Calculations on CuAu-ordered GaP₀.₅As₀.₅ ((001) biaxial strain, ε = -3%) with PBEsol yield a compression modulus of 91 GPa. With PBEsol, we obtain for L12 Pd₃Ti (ε_[001] = +0.8%, uniaxial) a crystal density of 10.51 g/cc, an average nearest-neighbor distance of 2.727 angstrom, a minimum first-shell coordination distance d_min of Ti of 2.727 angstrom, a largest Ti–ligand distance in the first coordination shell of 2.742 angstrom and a mean lateral strain ε_lat of -0.273 %. With SCAN, we obtain for GaBP2 (P3m1) (+3.6% biaxial strain in the (0001) plane) a mean atomic volume of 16.9 Å^3/atom. With r²SCAN, we obtain for A15 V₃Sb (remark: doubtful) a N(E) within ~0.2 eV of E_F of 0.489 states/eV per atom. With PET-OMat-S (machine-learned potential), we obtain for rock-salt LuS (Fm-3m, No. 225) ((001) biaxial strain, ε = -0.75%) a mean atomic volume of 19.2 Å^3/atom. Experiment gives unstrained LuS (Fm-3m) a volume of 19.21 Å³/atom (diffraction). With PBEsol, we obtain for Zn₂CaP₂ (P-3m1, No. 164) (ε_[0001] = -3%, uniaxial) a mean lateral strain ε_lat of 0.582 %. Calculations on HfTi3Al2C2 (P3m1) with r²SCAN yield a compression modulus of 144 GPa. With LDA, we obtain for CdTe a mean atomic volume of 33.0 Å^3/atom. In experiments on it, the volume is 34.01 Å³/atom (diffraction).